Computed values

At the WC level, HfRhNiCu [Pmmm] (-1.6% biaxial strain in the (001) plane) shows a calculated E_gap of 0.00 eV.
At the r²SCAN+rVV10 level, P2Se [P21/m] shows an average volume per atom of 21.3 Å3/atom.
At the DFT-HSE06 level, ordered In1.5Ga0.5Se3 [R3] shows a D(E) averaged from about 0.2 eV below to about 0.2 eV above E_F of 0.067 states/eV per atom.
According to MACE-MPA-0 (machine-learned potential), ordered GaP0.5Sb0.5 [R3m] (biaxially strained by +1.2% in the (0001) plane) has an average volume per atom of 25.5 Å3/atom.
At the DFT-r2SCAN level, CdSn3Se4 [P4/mmm] (shear strain of +3% between the [100] and [001] directions) shows a calculated E_gap of 0.00 eV.
According to HLE17, TaPtIn [F-43m] has a calculated E_gap of 0.35 eV.
At the HISS level, dolomite CaMgC2O6 [R-3] shows an average volume per atom of 10.6 Å3/atom. As measured, it has a volume of 10.65 Å³/atom (diffraction).
At the MACE-MPA-0 (machine-learned potential) level, InAl2NP2 [I-4m2] (remark: without LO-TO splitting) shows a highest optical phonon frequency at Γ of 458 cm⁻¹.
At the DFT-HSE06 level, Cu2PS4 [I-42m] (+2.4% biaxial strain in the (001) plane) shows a D(E) averaged from about 0.2 eV below to about 0.2 eV above E_F of 0.541 states/eV per atom, a strain energy of 3.409 meV atom⁻¹ and an average in-plane stress (σ_xx + σ_yy)/2 (tensile > 0) of 1.172 GPa.
At the WC level, B1 lanthanum monophosphide shows a D(E) averaged from about 0.4 eV below to about 0.4 eV above E_F of 0.210 states/eV per atom.
At the DFT-HSE06 level, ordered In0.5Ga0.25Al0.25Sb [Pm] shows an average volume per atom of 32.0 Å3/atom.
According to DFT-PBEsol, Ta2P3 [P-6m2] (in the Mo2P3 lattice) has a D(E) averaged from about 0.2 eV below to about 0.2 eV above E_F of 0.524 states/eV per atom.
At the r²SCAN+rVV10 level, WNi2Al [P4/mmm] shows a D(E) averaged from about 0.2 eV below to about 0.2 eV above E_F of 0.865 states/eV per atom, a ⟨v_F⟩ of 3.616 10⁵ m/s, a Drude plasma energy ħω_p averaged over directions of 5.964 eV, a free-carrier plasma energy in the ab plane of 6.438 eV, an intraband plasma frequency ω_p (E ∥ c) of 4.880 eV and an orientation-averaged ρλ product of 6.621 10⁻¹⁶ Ω m².
According to DFT-r2SCAN, Mg2CoSn [P63/mmc] (+2% uniaxial strain along [11-20], other dimensions held) has a lowest optical phonon frequency at Γ (imaginary shown as negative) of 79.62 cm⁻¹.
According to SevenNet-l3i5 (machine-learned potential), Ir5Rh3 [P4/mmm] has a lowest optical phonon frequency at Γ (imaginary shown as negative) of 52.48 cm⁻¹.
According to DFT-PBEsol, LiZr3 [P63/mmc] has a bulk modulus B_0 of 75 GPa.
According to DFT-r2SCAN, ordered Ca2Ta0.5Nb0.5N3 [C2] has a lowest optical phonon frequency at Γ (imaginary shown as negative) of 72.89 cm⁻¹, an average high-frequency dielectric constant of 5.943 and a n_avg (long-wavelength limit, mean over directions) of 2.438.
At the DFT-PBEsol level, ordered In0.75Al0.25P0.5Sb0.5 [Cmm2] shows an average volume per atom of 28.3 Å3/atom.
According to DFT-PBEsol, ordered In0.5Al1.5NP [Cm] (in the InAl3N2As2 lattice) has a lowest optical phonon frequency at Γ (imaginary shown as negative) of 63.72 cm⁻¹.
At the DFT-PBEsol level, AgHgBi2As2 [Pm] shows an average volume per atom of 24.5 Å3/atom.
According to DFT-r2SCAN, LaPt3 [Pm-3m] (in the LaSn3 lattice) has a calculated E_gap of 0.00 eV.
At the DFT-r2SCAN level, Ru2NiAl3 [P4/mmm] (remark: without LO-TO splitting) shows a highest optical phonon frequency at Γ of 357 cm⁻¹.
At the TASK level, CuSiBiS [R3m] shows an average electron effective mass of 0.21 m_e.
At the DFT-PBEsol level, ordered Mg0.5Cd0.25Zn0.25O [I-42m] (remark: without LO-TO splitting) shows a highest optical phonon frequency at Γ of 517 cm⁻¹.
At the DFT-PBEsol level, Fe6BSiGe [P-6] shows a D(E) averaged from about 0.4 eV below to about 0.4 eV above E_F of 0.681 states/eV per atom, a spin polarization P close to the Fermi level of -41.69 %, a G_H of 96.31 GPa, a VRH-averaged elastic modulus E of 250.9 GPa, a largest normal-mode wavenumber at the simulation cell's Brillouin-zone center of 624.9 cm⁻¹ and a largest local spin magnetic moment μ_spin of 2.221 μB.
At the DFT (LDA) level, ordered Sc2In0.5Ga0.5N [P-6m2] shows a D(E) averaged from about 0.2 eV below to about 0.2 eV above E_F of 0.531 states/eV per atom.
According to DFT-HSE06, NiPtF6 [R-3] (biaxially strained by +0.75% in the (10-10) plane) (remark: without LO-TO splitting) has a highest optical phonon frequency at Γ of 640 cm⁻¹.
According to DFT-HSE06, Ti5Ir [Cmmm] has a formation energy from the elements of -0.39 eV per atom.
According to DFT-r2SCAN, cubic perovskite CsMgCl3 [Pm-3m] has an average volume per atom of 26.2 Å3/atom.
At the SOGGA level, CoPd3 [P4/mmm] ((001) biaxial strain, ε_∥ = +2%, ε_⊥ = 0) shows a magnetization M of 0.75 μB per atom. As measured, unstrained CoPd3 (phase not stated) has a saturation moment per atom of 0.85 μB (extrapolated to 0 K and infinite field, magnetic induction).
At the PET-OMAD-S (machine-learned potential) level, ordered Cd0.5Hg0.5Se [R3m] shows an average volume per atom of 28.5 Å3/atom.
At the PET-OMAD-S (machine-learned potential) level, LaRhSn3 [I4mm] shows a lowest optical phonon frequency at Γ (imaginary shown as negative) of 60.56 cm⁻¹.